DFT results

Q: What does LAK give for tetragonal Al2AgCo2 (I4/mmm)?
A: The calculated band gap is 0.0 eV.

Q: What does vdW-DF-C09 give for LaAl7N8 (P4/mmm) (on the lattice of InAl7N8)?
A: The calculated band gap is 0.0 eV.

Task: estimate the HSE06@PBE result for monoclinic Ge4SSe2Te (Pm).
Answer: calculated band gap 1.0 eV

Task: estimate the PBEsol result for α-germanium(II) telluride (at 2 GPa).
Answer: calculated band gap 0.3 eV
As measured, GeTe (distorted rock salt, R3m) at ambient pressure has a band gap of 0.6 eV.

Q: What does PBE0 give for rhombohedral ordered Sn0.5Ge0.5Te (R-3m) (+3.6% biaxial strain in the (0001) plane, other dimensions held)?
A: The calculated band gap is 1.1 eV.

Task: estimate the GLLB-SC result for monoclinic ordered MoS1.75Se0.25 (Pm) (-4.5% biaxial strain in the (001) plane).
Answer: calculated band gap 1.4 eV

Q: What does WC give for hexagonal GeO2 (germanium(IV) oxide) (P63/mmc)?
A: The calculated band gap is 2.1 eV.
When GeO2 (rutile, P42/mnm) is measured, the band gap is 4.68 eV.

Task: estimate the WC result for tetragonal PbGeO2 (P4/nmm).
Answer: calculated band gap 1.4 eV